DFT results

| compound | space group | case | method | cell volume per atom [Å^3/atom] | observed |
|---|---|---|---|---|---|
| Na2CaGeCl6 | R3 | at 2 GPa | MACE-MPA-0 (machine-learned potential) | 24.9 | - |
| CaAl2P2 | R-3m, no. 166 | - | rSCAN | 21.3 | - |
| BaSrSnTe3 | C2/m | - | r²SCAN | 38.6 | - |
| ordered Sn0.125Si0.875 | P-4m2, no. 115 | -0.5% biaxial strain parallel to (001) | r²SCAN | 21.6 | - |
| ordered Mg0.5Zn0.5S0.5Se0.5 | P6_3mc, no. 186 | - | GGA-PBEsol | 22.5 | - |
| GaBAs2 | R3m, no. 160 | under 2.5 GPa pressure | HSE | 17.6 | - |
| Ni2Au | I4/mmm | - | r²SCAN | 12.9 | - |
| ordered Sn0.75Ge0.25O2 | P-4m2, no. 115 | +2% biaxial strain parallel to (110) | rigid-ion Morse (force field) | 12.8 | - |
| stannite copper cadmium tin sulfide | - | - | HSE | 21.5 | - |
| LaTaN2O | Pmc2_1, no. 26 | - | PET-OMat-S (machine-learned potential) | 13.6 | - |
| MgCdZnSe3 | P3m1, no. 156 | - | MACE-MPA-0 (machine-learned potential) | 27.0 | - |
| Ba2CuO3 | Immm, no. 71 | - | r²SCAN+rVV10 | 16.8 | - |
| ordered MgTe0.25Se0.75 | Pm-3m, no. 221 | -2% biaxial strain parallel to (111) | r²SCAN | 21.4 | - |
| InMgF3 | Pm-3m | - | vdW-DF-cx | 13.8 | - |
| ordered Mg0.5Hg0.5Se0.75S0.25 | Pm, no. 6 | - | HSE | 26.9 | - |
| ordered Cd0.5Hg0.25Zn0.25S | P3m1, no. 156 | - | HISS | 23.7 | - |
| Ta3Ir2NiZnAl2 | Amm2, no. 38 | - | MACE-MPA-0 (machine-learned potential) | 15.2 | - |
| Lu6In3PN2 | C2/m, no. 12 | - | r²SCAN+SOC | 20.8 | - |
| KAs4O6I | P6/mmm, no. 191 | - | r²SCAN | 18.7 | volume = 18.45 Å³/atom (diffraction) |
| YAlGe | Cmcm, no. 63 | - | HSE | 22.4 | volume = 20.31 Å³/atom (diffraction) |
| ordered Cd0.5Zn0.5Se | Pmc2_1, no. 26 | - | PET-OMat-S (machine-learned potential) | 26.6 | - |
| KLiCdS2 | P2/c, no. 13 | - | DFT-LDA | 23.8 | - |
| Rb2SeCl4Br2 | I4/mmm, no. 139 | - | GGA-PBEsol | 29.1 | - |
| Y4Sn2N | I4/mmm | - | optB86b-vdW | 24.7 | - |